Simulation summary

K6H2ClF3 (Cm, monoclinic); DFT (PBEsol); bulk modulus 21 GPa
YSe (Fm-3m, cubic), lattice parameters set to YPo values; HSE06 hybrid DFT; calculated band gap 0.00 eV
Ti3NbC2N2 (R3m); DFT (PBEsol); energy of formation -1.31 eV per atom
Fe2B (I4/mcm, tetragonal), 4.5 GPa; rSCAN; density of states within about 0.2 eV of the Fermi level 0.442 states/eV per atom; spin polarisation near the Fermi level -55.83 %; largest spin moment on one atom 2.458 μB [experiment: Fe2B (tetragonal CuAl2-type, I4/mcm) at ambient pressure: ordered moment = 1.9 μB (for Fe)]
MnCoSi (I4mm, tetragonal); DFT (PBEsol) (remark: without LO-TO splitting); top optical phonon 398 cm⁻¹
Sc6TeO12 (R-3, rhombohedral); GW (G0W0@PBE); calculated band gap 5.81 eV
2H-AgGaO2; MACE-MPA-0 (machine-learned potential); lowest optical phonon at the zone centre (negative if imaginary) 47.97 cm⁻¹
Zn2SO4 (P2/c, monoclinic); MACE-MPA-0+D3(BJ) (machine-learned potential); energy of formation -1.31 eV per atom
Ti3W2 (R-3m, rhombohedral); MACE-MPA-0 (machine-learned potential); volume 16.3 Å³ per atom
InGa3P4 (P-4m2), on the lattice of InAl3P4; DFT (PBEsol); calculated smallest direct gap 1.223 eV
ScTiNi (Pnma, orthorhombic); r²SCAN+rVV10; density of states within about 0.4 eV of the Fermi level 0.722 states/eV per atom
Co3Cu2Ni (C2/m); DFT (PBEsol); energy of formation 0.11 eV per atom
C2H2N2S2 (Pbca, orthorhombic), 3 GPa; DFT-LDA; volume 11.2 Å³ per atom [experiment: C2H2N2S2 (Pbca) at ambient pressure: volume = 14.53 Å³/atom (296 K, diffraction)]
C4H8Cl2N8Zn (P21/c, monoclinic), 6 GPa; PET-OMat-S+D3(BJ) (machine-learned potential); volume 9.3 Å³ per atom [experiment: C4H8Cl2N8Zn (P21/c) at ambient pressure: volume = 12.12 Å³/atom (293 K, diffraction)]
Zr2RuPt3Si4 (P-4m2, tetragonal); r2SCAN meta-GGA; volume 16.0 Å³ per atom
C6H7N3O3 (P21/c), -0.8% biaxial strain in the (001) plane; r2SCAN meta-GGA (remark: doubtful); hole mass (harmonic mean over directions) 5.522 m_e
SrIn2CdCl6 (R3, rhombohedral), lattice parameters set to CaIn2CdCl6 values; HSE06 hybrid DFT; calculated band gap 4.42 eV
Mn4NiGa5 (P4/mmm, tetragonal), lattice parameters set to Mn4NiAl5 values; LAK; density of states within about 0.2 eV of the Fermi level 0.516 states/eV per atom; spin polarisation near the Fermi level -14.21 %; largest spin moment on one atom 3.365 μB
Fe14CoPb (Cmmm, orthorhombic); DFT (PBEsol); energy of formation 0.15 eV per atom
PtCu6Al (P-6m2); DFT (PBEsol); volume 12.2 Å³ per atom
BeHgZn2S3Se (Cm, monoclinic); r2SCAN meta-GGA; hole mass (harmonic mean over directions) 0.447 m_e
Hf2Ti2Ge3 (C2/m, monoclinic); MACE-MPA-0 (machine-learned potential) (remark: without LO-TO splitting); top optical phonon 236 cm⁻¹
Ti4RhCo3 (P4/mmm, tetragonal); DFT (PBEsol); net moment 0.18 μB per atom
α-Ga2O3 (R-3c), +4.5% shear strain between [11-20] and [1-100]; GFN1-xTB (tight binding); energy relative to the unstrained cell 3.169 meV/atom; shear stress 2.184 GPa